DFT results

formula & symmetry & case & functional & remark & result & experiment \\
\hline
H$_8$Ni$_3$P$_2$O$_{12}$ & P2$_1$/c, monoclinic & - & PBEsol+SOC & - & largest single-site spin moment (m$_{max}$) 1.613 μ_B; magnitude of the largest atomic orbital magnetic moment 0.154 μ_B & - \\
Nb$_2$Zr$_2$Ge$_3$ & C2/m, monoclinic & - & DFT (r2SCAN) & - & DOS within ~0.2 eV of E$_F$ 0.406 states/eV per atom & - \\
LN-type zinc metatitanate & - & uniaxial [0001] strain of +1.2% & vdW-DF-cx & - & computed direct gap E$_g$,dir 3.051 eV & unstrained ZnTiO3 (R-3): band gap = 3.1 eV \\
Ru$_2$Pu & P6$_3$/mmc, hexagonal & - & DFT (r2SCAN) & doubtful & net magnetization 1.23 μ_B/atom & - \\
SnHgSeTe & R3m, rhombohedral & - & rVV10 & - & volume per atom 28.9 A^3/atom & - \\
ZrSn$_2$SSe$_5$ & P3m1, trigonal & - & hybrid DFT (HSE06) & - & computed electronic band gap 1.25 eV & - \\
Ni$_6$PdIr$_2$Fe$_3$ & Pmm2, orthorhombic & - & N12 & - & DOS within ~0.4 eV of E$_F$ 1.137 states/eV per atom; degree of spin polarisation around E$_F$ -31.19 %; largest single-site spin moment (m$_{max}$) 2.829 μ_B & - \\
MgNb5O12 & C2 & - & MACE-MPA-0 (machine-learned potential) & - & volume per atom 16.0 A^3/atom & - \\
Ni$_3$IrZr$_2$ & R$\bar{3}$m, rhombohedral & - & DFT (r2SCAN) & - & DOS within ~0.2 eV of E$_F$ 0.811 states/eV per atom & - \\
ordered NaGaGe$_{0.5}$Sn$_{0.5}$ & P$\bar{6}$m2, hexagonal & - & PBEsol+SOC & without LO-TO splitting & highest optical phonon frequency at Γ 227 1/cm & - \\
GaCuSi$_2$O$_6$ & R3, rhombohedral & at 20 gigapascals & DFT (r2SCAN) & doubtful & harmonic mean of the directional hole effective masses 4.269 mₑ & - \\
NiAs-type magnesium telluride & P6$_3$/mmc, hexagonal & +2% strain along [11$\bar{2}$0], no Poisson relaxation & MS2 & - & computed electronic band gap 1.10 eV & unstrained MgTe (zincblende, F-43m): band gap = 3.4 eV (direct, low temperature) \\
CrVP & P$\bar{6}$2m, hexagonal & - & MACE-MPA-0 (machine-learned potential) & - & elastic stiffness constant C$_{44}$ 125.7 GPa; isotropic Poisson ratio (VRH) 0.290; polycrystalline longitudinal sound velocity 7.317 km s⁻¹; polycrystalline transverse sound velocity 3.981 km s⁻¹; Debye temperature from elastic constants 581.5 K & - \\
Cu$_4$Pt$_3$ & R3m, rhombohedral & +3% biaxial strain parallel to (10$\bar{1}$0) & DFT-PBEsol & - & volume per atom 13.7 A^3/atom & - \\
ordered K$_{0.5}$Rb$_{2.5}$AuBr$_2$ & C2/m, monoclinic & - & r2SCAN+SOC & - & volume per atom 40.9 A^3/atom & - \\
copper zinc germanium sulfide & Ama2, orthorhombic & - & DFT-PBEsol & - & harmonic mean of the directional hole effective masses 0.266 mₑ & - \\
Sc$_2$GeTe & P3m1, trigonal & P3m1 atomic arrangement with 38% mixed pairs & BEEF-vdW & doubtful: it includes the strain energy of another functional's geometry & ΔE vs. P63/mmc order 116.6 meV/atom & - \\
alpha-PbO2-type magnesium hydride & - & - & r2SCAN+D4 & - & m$_e$* 0.53 mₑ & - \\
layered lithium nickel oxide & - & at 8 gigapascals & TPSS & - & net magnetization 0.25 μ_B/atom & - \\
P$_2$WO$_6$ & C2/m, monoclinic & - & DFT-PBEsol & - & computed electronic band gap 1.17 eV & - \\
SnPtLa & F$\bar{4}$3m, cubic & - & DFT-PBEsol & - & E$_f$ -0.92 eV atom⁻¹ & - \\
Al$_3$Cu$_2$RhSc$_3$ & P$\bar{6}$2m, hexagonal & - & TPSS & - & DOS within ~0.2 eV of E$_F$ 0.830 states/eV per atom & - \\
Pt$_2$Co$_3$Mo$_3$ & Pmm2, orthorhombic & - & SevenNet-l3i5 (machine-learned potential) & without LO-TO splitting & highest optical phonon frequency at Γ 256 1/cm & - \\
rutile magnesium fluoride & P4$_2$/mnm, tetragonal & -1% biaxial strain parallel to (001) & CHGNet 0.3.0 (machine-learned potential) & - & volume per atom 11.2 A^3/atom & unstrained MgF2 (P42/mnm): volume = 10.88 Å³/atom (diffraction) \\